Measurements on Cs2SnCl6 (Fm-3m) find a highest zone-centre phonon of 308 cm⁻¹ (vacancy-ordered double perovskite, powder, Raman spectroscopy). r2SCAN predicts that vacancy-ordered double perovskite Cs2SnCl6 (Fm-3m) (remark: without LO-TO splitting) has a top zone-centre optical mode of 298 cm-1.
MACE-MPA-0 (machine-learned potential) gives CrNbO4 (Cmmm) (remark: without LO-TO splitting) a top zone-centre optical mode of 779 cm-1.
PET-OMat-S (machine-learned potential) predicts that monoclinic SrGe2SiS5 (Cm) (remark: without LO-TO splitting) has a top zone-centre optical mode of 400 cm-1.
SevenNet-0 (machine-learned potential) predicts that tetragonal NaGdTi2O6 (I-42m) (remark: without LO-TO splitting) has a top zone-centre optical mode of 783 cm-1.
PET-OMat-S (machine-learned potential) gives rhombohedral Hf2Ti2CN3 (R3m) (remark: without LO-TO splitting) a top zone-centre optical mode of 644 cm-1.
PET-OMat-S (machine-learned potential) predicts that monoclinic Mg3HgS2Se2 (Cm) (remark: without LO-TO splitting) has a top zone-centre optical mode of 314 cm-1.
PET-OMAD-S (machine-learned potential) gives NiCuAl2 (P4/mmm) (+3% biaxial strain in the (001) plane) (remark: without LO-TO splitting) a top zone-centre optical mode of 378 cm-1.
Experiment gives ZnO (P63mc) a highest zone-centre phonon of 552 cm⁻¹ (the silent B1 mode, at 10 K, by inelastic neutron scattering, on a single crystal). Tersoff (force field) predicts that zinc-blende ZnO ([111] axis strained uniaxially by -1.5%) (remark: without LO-TO splitting) has a top zone-centre optical mode of 667 cm-1.
PET-OMat-S (machine-learned potential) predicts that LaBi2O4Cl (P4/mmm) (+1.5% shear strain between [110] and [001]) (remark: without LO-TO splitting) has a top zone-centre optical mode of 520 cm-1.
Stillinger-Weber (force field) gives trigonal CdHgTe2 (P3m1) (remark: without LO-TO splitting) a top zone-centre optical mode of 198 cm-1.
PET-MAD-S 1.6 (machine-learned potential) predicts that orthorhombic GeSi3C3Sn (Pmm2) (remark: without LO-TO splitting) has a top zone-centre optical mode of 802 cm-1.
PBE predicts that anti-NiAs-type NbN (remark: without LO-TO splitting) has a top zone-centre optical mode of 641 cm-1.
LDA gives hexagonal CsBa2PI2 (P-6m2) (at the lattice parameters of CsBa2PBr2) (remark: without LO-TO splitting) a top zone-centre optical mode of 240 cm-1.
PET-MAD-S 1.6 (machine-learned potential) gives cubic KAgSiF6 (F-43m) (remark: without LO-TO splitting) a top zone-centre optical mode of 700 cm-1.
PET-OMat-S (machine-learned potential) gives Cs3NbAl2Si3 (P-62m) (remark: without LO-TO splitting) a top zone-centre optical mode of 384 cm-1.
PET-OMAD-S (machine-learned potential) gives tetragonal Na4AsBr (I4/mmm) ((001) biaxial strain, ε = -3%) (remark: without LO-TO splitting) a top zone-centre optical mode of 219 cm-1.